MgGeO3 (P21/m), +3% uniaxial strain along [010], other dimensions held by HSE06+D3 => calculated band gap 4.93 eV; vs experiment: unstrained MgGeO3 (Pbca): optical gap = 5.68 eV (polycrystal, 295 K, diffuse reflectance)
monoclinic NbPt2S4Se2 (C2/m), pressurized to 1.5 GPa by rev-vdW-DF2 => calculated band gap 0.00 eV
monoclinic Ag2InNi3 (C2) by DFT-PBEsol => calculated band gap 0.00 eV
hexagonal Bi2GaTi3Zr3 (P-62m) by vdW-DF3-opt2 => calculated band gap 0.00 eV